{"formula": "B4N2PAs", "sg": "P3m1", "case": "+2.25% shear strain between [11-20] and [0001]", "xc": "PBEsol", "calculated E_gap [eV]": 0.00}
{"formula": "sodium niobium oxide", "sg": "P4mm", "xc": "HSE06", "photon energy at which the absorption coefficient reaches 10 μm⁻¹ [eV]": 4.188, "optical reflectivity at a wavelength of 589 nm [%]": 12.33, "real part of the complex refractive index at 589 nm": 2.083, "extinction coefficient k at 589 nm": 0.000, "real part of the complex refractive index at 193 nm": 2.625, "extinction coefficient k at 193 nm": 1.307}
{"formula": "TaNb4CN4", "sg": "P-6m2", "xc": "HSE12s+SOC", "cell volume per atom [Å³ per atom]": 10.7}
{"formula": "Ni2LiP2", "sg": "I4/mmm", "case": "+1.5% (001) biaxial strain", "xc": "HSE06", "wavenumber of the lowest-lying optical phonon at the Brillouin zone centre (negative if imaginary) [cm⁻¹]": 149.2}
{"formula": "Al2Sr2O5", "sg": "C2/m", "xc": "rigid-ion Morse (force field)", "remark": "without LO-TO splitting", "highest Γ-point phonon frequency [cm⁻¹]": 725}
{"formula": "TaScBa2O6", "sg": "I4/mmm", "case": "lattice fixed to that of Ba2YTaO6", "xc": "PET-MAD-S 1.6 (machine-learned potential)", "wavenumber of the lowest-lying optical phonon at the Brillouin zone centre (negative if imaginary) [cm⁻¹]": 73.84}
{"formula": "Nb3BeTa2", "sg": "R-3m", "xc": "r²SCAN+rVV10", "remark": "doubtful: it includes the strain energy of another functional's geometry", "formation energy [eV/atom]": 0.18}
{"formula": "Zn2SnSiP4", "sg": "I-4", "xc": "PET-MAD-S 1.6 (machine-learned potential)", "remark": "without LO-TO splitting", "highest Γ-point phonon frequency [cm⁻¹]": 433}
{"formula": "ZrAuPb", "sg": "P-6m2", "case": "on the lattice of ZrAuGa", "xc": "r²SCAN+SOC", "DOS near EF (about ±0.4 eV) [states/eV per atom]": 0.512}
{"formula": "BaGaPO", "sg": "P3m1", "xc": "GW (G0W0@r²SCAN)", "calculated E_gap [eV]": 2.66}
{"formula": "Ga3Y", "sg": "Pm-3m", "case": "lattice fixed to that of YAl3", "xc": "SCAN", "DOS near EF (about ±0.2 eV) [states/eV per atom]": 0.393, "average electron speed at the Fermi level [10⁵ m/s]": 7.951}
{"formula": "Ga2Ag2TeS3", "sg": "C2", "xc": "LDA", "remark": "doubtful: it includes the strain energy of another functional's geometry", "AgGaS2–AgGaTe2 mixing energy (I-42d endmembers as reference) [meV per atom]": 23.40}
{"formula": "RuGe", "sg": "R-3m", "xc": "AM05", "DOS near EF (about ±0.2 eV) [states/eV per atom]": 1.161, "average electron speed at the Fermi level [10⁵ m/s]": 2.831}
{"formula": "Zn3Cd2S5", "sg": "I-4m2", "xc": "MACE-MPA-0 (machine-learned potential)", "cell volume per atom [Å³ per atom]": 22.5}
{"formula": "CdZnBa4", "sg": "Cmmm", "xc": "rev-vdW-DF2", "Debye temperature ΘD from the average sound velocity [K]": 141.7}
{"formula": "Zr3S4Se2", "sg": "Cm", "xc": "rVV10", "cell volume per atom [Å³ per atom]": 24.1}
{"formula": "Lu4Ba3O9", "sg": "R3", "case": "+2.4% (10-10) biaxial strain", "experiment": "unstrained Lu4Ba3O9 (R3): volume = 16.24 Å³/atom (diffraction)", "xc": "PBEsol", "cell volume per atom [Å³ per atom]": 16.3}
{"formula": "Be2Mg2Se3Te", "sg": "R3m", "xc": "PET-MAD-S 1.6 (machine-learned potential)", "C44 [GPa]": 15.99, "VRH Poisson's ratio": 0.300}
{"formula": "Cu2NiSi", "sg": "I4/mmm", "xc": "r²SCAN+rVV10", "cell volume per atom [Å³ per atom]": 11.0}
{"formula": "AlPtMo5Nb", "sg": "Pmm2", "xc": "r²SCAN+SOC", "DOS near EF (about ±0.2 eV) [states/eV per atom]": 0.853}
{"formula": "RhTi2", "sg": "I4/mmm", "case": "-2.4% (001) biaxial strain", "xc": "SG4", "average electron speed at the Fermi level [10⁵ m/s]": 4.518, "strain energy per atom [meV per atom]": 17.46, "average in-plane normal stress (+ tensile, − compressive) [GPa]": -7.309}
{"formula": "Cd4ZnSeTe4", "sg": "Imm2", "xc": "HSE06", "density [g/cm^3]": 5.615, "average nearest-neighbor distance [Å]": 2.746, "lattice parameter a [Å]": 4.507, "lattice constant b [Å]": 4.524, "lattice parameter c [Å]": 32.03, "mean Zn-site bond distance (CN = 4) [Å]": 2.626}
{"formula": "In3AgLa2", "sg": "P3m1", "case": "pressure: 1.5 GPa", "xc": "r²SCAN", "lattice parameter a [Å]": 4.888, "lattice parameter c [Å]": 7.876, "density [g/cm^3]": 7.439, "average nearest-neighbor distance [Å]": 3.017}
{"formula": "GaAuNi2", "sg": "P4/mmm", "xc": "r²SCAN", "DOS near EF (about ±0.2 eV) [states/eV per atom]": 0.477, "average electron speed at the Fermi level [10⁵ m/s]": 2.144}
{"formula": "K2FBr", "sg": "R-3m", "xc": "G0W0+BSE", "lowest direct exciton binding energy [eV]": 1.128, "photon energy of the first optically allowed exciton resonance [eV]": 5.995, "refractive index at 589 nm including excitonic effects": 1.563}
{"formula": "Ti3VCN3", "sg": "R3m", "xc": "PET-MAD-S 1.6 (machine-learned potential)", "wavenumber of the lowest-lying optical phonon at the Brillouin zone centre (negative if imaginary) [cm⁻¹]": 144.9}
{"formula": "Au2MgCaSi", "sg": "I-4m2", "xc": "BEEF-vdW", "cell volume per atom [Å³ per atom]": 21.5}
{"formula": "CdK2GeO4", "sg": "I-4", "xc": "r²SCAN", "lattice parameter a [Å]": 5.928, "lattice parameter c [Å]": 7.544, "density [g/cm^3]": 4.099, "average nearest-neighbor distance [Å]": 2.060}
{"formula": "Ir2Si", "sg": "Fm-3m", "xc": "HSE06", "wavenumber of the lowest-lying optical phonon at the Brillouin zone centre (negative if imaginary) [cm⁻¹]": 154.2}
{"formula": "Pt3Cd", "sg": "Pm-3m", "case": "-1.6% biaxial strain in the (001) plane", "xc": "PBEsol", "wavenumber of the lowest-lying optical phonon at the Brillouin zone centre (negative if imaginary) [cm⁻¹]": 112.7}
{"formula": "GaW2P", "sg": "P4mm", "xc": "r²SCAN+rVV10", "formation energy [eV/atom]": -0.08}
{"formula": "cubic antiperovskite Ca3GeO", "sg": "Pm-3m", "experiment": "volume = 21.14 Å³/atom (diffraction)", "xc": "rev-vdW-DF2", "cell volume per atom [Å³ per atom]": 20.7}